Computed values

Calculations on PbSn4SeTe4 in I4mm with r²SCAN (remark: without LO-TO splitting) yield a highest Γ-point phonon frequency of 148 cm⁻¹.

Calculations on LiTlS in P4/nmm with rev-vdW-DF2 yield a cell volume per atom of 21.7 Å³ per atom.

In the lab, unstrained HfSe2 (1T, P-3m1) shows a smallest direct gap of 2.02 eV (reflectivity). Calculations on 1T-HfSe2 in P-3m1 (+0.5% uniaxial strain along [0001]) with DFT-LDA yield a calculated minimum vertical band gap of 1.404 eV.

Measurements on CdTe (F-43m) find a volume of 34.01 Å³/atom (diffraction). With HSE, we obtain for CdTe in R3m a cell volume per atom of 35.4 Å³ per atom.

With r²SCAN, we obtain for Ti2TaMo3 in P4mm an average DOS within approximately ±0.2 eV of the Fermi level of 1.097 states/eV per atom, a direction-averaged Drude plasma frequency of 5.488 eV, a ħω_p,ab of 6.298 eV, a c-axis Drude plasma frequency of 3.318 eV, a directionally averaged resistivity–mean free path product of 7.226 10⁻¹⁶ Ω m² and an in-plane ρ0 × λ (⊥ c) of 5.523 10⁻¹⁶ Ω m².

Calculations on CrWPt8Pd2 in Fmmm with HSE yield a formation enthalpy of -0.21 eV atom⁻¹.

As measured, CaF2 (Fm-3m) has a formation enthalpy of -1220 kJ/mol (298 K). With RPA@r2SCAN, we obtain for Ni2In-type CaF2 a formation enthalpy of -3.98 eV atom⁻¹.

With MVS, we obtain for SrLiAs in P-6m2 a hole effective mass (harmonic mean over directions) of 0.545 m0.

With GW (G0W0@HSE06), we obtain for ordered Sc0.5Ga0.5N in P-3m1 a calculated energy band gap of 1.71 eV.

With vdW-DF2, we obtain for TiS in P6_3/mmc ([11-20], [1-100] shear strain component = +1.5%) an average DOS within approximately ±0.2 eV of the Fermi level of 0.862 states/eV per atom, an average vF of 2.351 10⁵ m/s, an elastic strain energy of 0.364 meV per atom and a shear stress component of 0.583 GPa.

With DFT-LDA, we obtain for Y2VAsO8 in I-4m2 (remark: doubtful: it includes the strain energy of another functional's geometry) a formation enthalpy of -3.07 eV atom⁻¹.

With r²SCAN, we obtain for HgSnSTe in C2/m a mean distance between the mercury site and the 6 closest atoms of 3.030 Å.

Calculations on In4P2AsSb in P3m1 with PET-OMat-S (machine-learned potential) yield an isotropic shear modulus μ (Hill approximation) of 20.99 GPa, a VRH Young's modulus of 54.86 GPa, a C11 of 76.17 GPa, a C12 of 32.94 GPa, a C13 of 29.04 GPa and a C33 of 91.63 GPa.

With DFT-LDA, we obtain for SO2 in Aea2 a formation enthalpy of -1.29 eV atom⁻¹.

With PBEsol+D3(BJ), we obtain for H2InCl5 in P1 a formation enthalpy of -0.87 eV atom⁻¹.

Calculations on Ag3TaSSe3 in R3m (-1.5% isotropic strain within the (0001) plane) with r²SCAN yield a lattice strain Δd/d0 of the (0001) planes of 1.651 %.